DFT results

With PBEsol, we obtain for MoP2 (molybdenum diphosphide) (#36) (+2% biaxial strain in the (100) plane, other dimensions held) a density of states within about 0.2 eV of the Fermi level of 0.168 states/eV per atom, an energy relative to the unstrained cell of 16.59 meV/atom and a mean in-plane stress, positive in tension of 8.799 GPa.

In the lab, unstrained FeB (Pnma) shows an ordered moment of 1.1 μB (for Fe, 4 K, magnetisation). With WC, we obtain for FeB (iron monoboride) (#63) (+2.4% biaxial strain in the (001) plane) a density of states within about 0.2 eV of the Fermi level of 0.707 states/eV per atom, a mean Fermi velocity of 3.018 10⁵ m/s, a spin polarisation near the Fermi level of -45.63 % and a largest spin moment on one atom of 1.652 μB.

Calculations on Mg2YFe2 (#139) with MS0 yield a density of states within about 0.2 eV of the Fermi level of 0.595 states/eV per atom, a spin polarisation near the Fermi level of -17.97 % and a largest spin moment on one atom of 2.252 μB.

Calculations on ZrNiSb (P63mc) (on the lattice of TiNiSb) with LDA yield a density of states within about 0.2 eV of the Fermi level of 0.473 states/eV per atom.

Calculations on Mg2AlSn (#139) with PBEsol yield a density of states within about 0.2 eV of the Fermi level of 0.398 states/eV per atom, a mean Fermi velocity of 12.20 10⁵ m/s, a shear modulus (Hill average) of 19.96 GPa, a Young's modulus (Hill average) of 53.02 GPa, an elastic constant C11 of 70.83 GPa and an elastic constant C12 of 37.93 GPa.

Calculations on LuZrPSe (#160) with LDA yield a density of states within about 0.2 eV of the Fermi level of 0.289 states/eV per atom and a mean Fermi velocity of 3.528 10⁵ m/s.

Experimentally, unstrained TiN (Fm-3m) has a plasma energy of 7 eV. With LDA, we obtain for rock-salt TiN (Fm-3m) (-2.4% biaxial strain in the (111) plane) a density of states within about 0.2 eV of the Fermi level of 0.381 states/eV per atom, a mean Fermi velocity of 7.500 10⁵ m/s, a Drude plasma energy (mean over directions) of 8.153 eV, a Drude plasma energy (in the basal plane) of 8.261 eV, a Drude plasma energy (along c) of 7.934 eV and a resistivity times mean free path, ρλ (mean over directions) of 5.799 10⁻¹⁶ Ω m².

With MS2, we obtain for Zr3Rh2In3 (#189) a density of states within about 0.2 eV of the Fermi level of 0.426 states/eV per atom.